Computed values

Compound  Space group  Case  Functional  Remark  Result  measured
NbAl4  I4/m, #87  -  HSE06 hybrid DFT  without LO-TO splitting  ω_max(Γ) 337 cm-1  -
MnAu5  Pmmn, #59  +2.4% biaxial strain in the (100) plane  DFT (PBEsol)  doubtful  energy difference ΔE with respect to the unstrained lattice 5.091 meV atom⁻¹  -
Zn3P2O8  P-1, #2  -0.75% uniaxial strain along [010]  r2SCAN+D4  -  volume 11.0 Å^3/atom  unstrained Zn3P2O8 (C2/c): volume 12.80 Å³/atom (diffraction)
scheelite-type yttrium vanadate  -  -3% uniaxial strain along [001]  DFT (PBEsol)  -  volume 11.4 Å^3/atom  unstrained YVO4 (I41/amd): volume 13.28 Å³/atom (diffraction)